rev-vdW-DF2 run on PbSnO2 (space group P4mm) finished: mean atomic volume = 19 A^3/atom
MACE-MPA-0 (machine-learned potential) run on ordered Y3Ta0.5Nb0.5O7 (space group C2/m) finished: mean atomic volume = 14 A^3/atom
EAM (force field) run on MoSi2-type AlAu2 finished: mean atomic volume = 17 A^3/atom
MEAM (force field) run on MnFe2Co2 (space group Imm2) finished: mean atomic volume = 12 A^3/atom
PET-OMAD-S (machine-learned potential) run on hexagonal cadmium telluride finished: mean atomic volume = 34 A^3/atom; vs measured: CdTe (F-43m): volume 34.01 Å³/atom (diffraction)
r²SCAN run on BiVO4 (space group P4/nbm) finished: mean atomic volume = 13 A^3/atom; vs measured: BiVO4 (Pbcn): volume 13.44 Å³/atom (diffraction)
PBE+D3(BJ) run on zinc-blende InSb (space group F-43m) finished: mean atomic volume = 36 A^3/atom; vs measured: volume 33.85 Å³/atom (diffraction)
PET-OMat-S (machine-learned potential) run on LuCuAuIn (space group F-43m) finished: mean atomic volume = 19 A^3/atom
PBE run on sulvanite-type copper tantalum sulfide finished: mean atomic volume = 21 A^3/atom
PBE+D3(BJ) run on MoTe4Br (space group P-1) finished: mean atomic volume = 29 A^3/atom
r²SCAN run on NiCoAl4 (space group I422) finished: mean atomic volume = 14 A^3/atom
PET-OMAD-S (machine-learned potential) run on Ti2Ni2In (space group P4_2/mnm) finished: mean atomic volume = 14 A^3/atom